Simulation summary

When monoclinic Tb2Mg3Ni3 (Cm, monoclinic) is calculated with r2SCAN meta-GGA, the enthalpy of formation is -0.22 eV atom⁻¹. We ran HSE06+D3 on orthorhombic InOCl (Pmmn, orthorhombic) and found that its theoretical minimum direct band gap is 4.38 eV, its theoretical density is 4.85 g/cm³ and its decomposition energy (negative if stable) is -1 meV atom⁻¹. Experimentally, it has a density of 4.64 g/cm³. We ran r2SCAN meta-GGA on cubic ScW2 (Fd-3m, cubic) and found that its volume per atom is 18.4 Å³/atom. We ran r2SCAN meta-GGA on orthorhombic Ba2Br4·H2O (Pmm2, orthorhombic) and found that its theoretical bandgap is 4.94 eV. We ran r2SCAN meta-GGA on HfZr2Ga5Bi2 (I4/mmm) and found that its theoretical density is 9.29 g/cm³, its E_coh per atom is 4.10 eV atom⁻¹ and its electronic density of states at the Fermi level N(EF) is 0.38 per eV per atom. We ran r2SCAN+rVV10 on tetragonal LaZrGe (I4/mmm, tetragonal) and found that its decomposition energy (negative if stable) is 34 meV atom⁻¹ and its electronic density of states at the Fermi level N(EF) is 0.61 per eV per atom. When the orthorhombic Ba2Si(001) surface (Pnma, orthorhombic) is calculated with DFT (PBE), the specific surface energy is 0.39 J/m^2. When spinel MgRh2O4 (Fd-3m) (compare: mixture) is calculated with RPBE, the RPBE equilibrium volume is 11.75 Å³/atom and the ΔEf (RPBE) is -1.114 eV atom⁻¹. Measurements on it find a volume of 11.08 Å³/atom (diffraction). When Pt2Br3Cl (P21) is calculated with r2SCAN meta-GGA, the theoretical density is 6.58 g/cm³, the decomposition energy (negative if stable) is 20 meV atom⁻¹ and the E_coh per atom is 3.14 eV atom⁻¹. We ran r2SCAN meta-GGA on La2OsSiAs (P4/nmm) and found that its net magnetic moment μ is 0.00 Bohr magnetons per atom. When the sulfur-bridged silicon dimer functionalized with HS– (left) and –OH (right) is calculated with Quantum ESPRESSO (PBE, equivalent core), the ΔEB(O 1s) is -0.24 eV, the Si(2p) core-electron binding energy shift at the left atom is 0.90 eV and the Si 2p core-level shift of the right atom is 1.22 eV. When tetragonal GdCoP2 (P4/nmm, tetragonal) is calculated with r2SCAN meta-GGA (remark: the magnetic order is undecided), the net magnetic moment μ is 1.91 Bohr magnetons per atom.